Calculated properties

| compound | space group | case | measured | theory | remark | result |
|---|---|---|---|---|---|---|
| MgSiN2 | R-3m, rhombohedral | - | - | PET-OMat-S+D3(BJ) (machine-learned potential) | - | V/N 8.3 Å³ per atom |
| CdCoO2 | R-3m | -3.6% biaxial strain in the (11-20) plane | - | LDA+U | - | net magnetization 0.75 μB per atom |
| Mg3CuCl8 | - | two-dimensional (2D) nanosheet, ε_biax = +1.6% in plane | - | DFT-PBEsol | - | E_vac − EF 7.13 eV |
| NaCdCrF6 | P-31c | - | - | PBE+U | - | net magnetization 0.33 μB per atom |
| La2CH2 | I-4m2, tetragonal | - | - | DFT-PBEsol | without LO-TO splitting | highest optical phonon frequency at Γ 1229 cm^-1 |
| L10 MnNi | P4/mmm | at 6 GPa | MnNi (L1_0, P4/mmm) at ambient pressure: band gap 0 eV (a metal, no gap) | DFT-PBEsol | - | calculated band-gap energy 0.00 eV |
| MnFe2Pd2Ni7 | Pmm2, orthorhombic | +1.6% [010] uniaxial strain, lateral dimensions fixed | - | TPSS | - | mean density of states in a window of roughly ±0.4 eV centred on EF 0.720 states/eV per atom; spin polarisation of the electronic states near the Fermi level -47.76 %; highest spin moment of any atom 3.656 μ_B |
| Si2As3PO14 | P1, triclinic | (001) biaxial strain, ε = -2% | - | RPBE | - | hole conductivity effective mass (directional harmonic mean) 2.578 m_e |
| body-centered cubic Mo | - | - | - | MS2 | doubtful: it includes the strain energy of another functional's geometry | total energy with respect to the face-centered cubic phase -458.6 meV/atom |
| ZrVN2 | P-3m1, trigonal | - | - | DFT-PBEsol | - | net magnetization 0.05 μB per atom |
| orthorhombic ZnSb | Pbca, orthorhombic | -2% [100] uniaxial strain | - | DFT-PBEsol | - | lowest optical phonon frequency at Γ (imaginary shown as negative) 34.07 cm^-1 |
| NbPt3 | Pm-3m, cubic | - | - | DFT-PBEsol | - | theoretical density 18.28 g/cm^3; mean nearest-neighbour distance 2.793 Å; unit cell dimension a 3.949 Å; ⟨d⟩ from the Nb site to its 12 NNs 2.793 Å |
| CdZnTe2 | P-4m2, tetragonal | +1.6% [001] uniaxial strain | - | MS2 | - | calculated band-gap energy 1.14 eV |
| TiWAl2 | P3m1 | - | - | DFT-PBEsol | - | mean density of states in a window of roughly ±0.4 eV centred on EF 0.861 states/eV per atom |
| InBNSb | P3m1, trigonal | (0001) biaxial strain, ε = +1.2% | - | PET-MAD-S 1.6 (machine-learned potential) | - | lowest optical phonon frequency at Γ (imaginary shown as negative) 72.30 cm^-1 |
| IrCo2Ni | P-6m2, hexagonal | with the lattice vectors of FeCo2Ni | - | WC | - | net magnetization 1.07 μB per atom |
| BiBr3 | P-31m, trigonal | - | - | r2SCAN+rVV10 | - | hole conductivity effective mass (directional harmonic mean) 1.212 m_e |
| Cu2CdZnO4 | P4/mmm, tetragonal | - | - | DFT-PBE | - | V/N 11.0 Å³ per atom |
| ZnSiS3 | R3c, rhombohedral | - | - | DFT-PBE | - | calculated direct band gap 0.441 eV |
| La5YO9 | P3m1, trigonal | (11-20) biaxial strain, ε = -0.75% | - | DFT-PBE | - | strain energy per atom 0.836 meV/atom; average in-plane stress (σxx + σyy)/2 (tensile > 0) -1.057 GPa |
| Al2NP | P-6m2 | - | - | DFT (LDA) | - | V/N 15.7 Å³ per atom |
| Hf8C5 | R-3m, rhombohedral | with the lattice vectors of Ti8C5 | - | DFT-PBE | - | mean density of states in a window of roughly ±0.4 eV centred on EF 0.366 states/eV per atom |
| SnGeSe4 | P2/m, monoclinic | +2% [001] uniaxial strain | - | DFT (LDA) | - | V/N 23.0 Å³ per atom |
| CuGeSTe | R3m, rhombohedral | - | - | PET-OMat-S (machine-learned potential) | - | bulk modulus K 67 GPa |
| Sr2TiSnO6 | P4/mmm, tetragonal | - | - | B3LYP | - | calculated band-gap energy 4.78 eV |
| ScInN2 | P4/mmm, tetragonal | - | - | PET-OMat-S (machine-learned potential) | - | elastic constant C44 120.7 GPa |
| TaNbS5 | Pm, monoclinic | - | - | r2SCAN+rVV10 | doubtful: it includes the strain energy of another functional's geometry | enthalpy of formation -0.78 eV/atom |
| beta-Ag2Te | P21/c | +3% biaxial strain in the (001) plane | unstrained Ag2Te (P21/c): volume 22.61 Å³/atom (diffraction) | DFT-PBE | - | V/N 24.1 Å³ per atom |
| TiNbSi2 | Cmmm, orthorhombic | (001) biaxial strain, ε = +2.4% | - | WC | - | mean density of states in a window of roughly ±0.2 eV centred on EF 0.516 states/eV per atom |
| SrCaSn2O6 | P4/mmm | - | - | DFT-PBEsol | - | lowest optical phonon frequency at Γ (imaginary shown as negative) -127.2 cm^-1 |
| BN | P-6m2, hexagonal | - | BN (hexagonal (h-BN), P63/mmc): smallest direct gap 6.4 eV (film, 300 K, photocurrent spectroscopy) | rev-vdW-DF2 | - | calculated direct band gap 4.408 eV |
| Sr2HfTiO6 | Amm2, orthorhombic | -3% equibiaxial strain in (001), other strain components zero | - | DFT-PBE | doubtful | electron effective mass m* 1.96 m_e |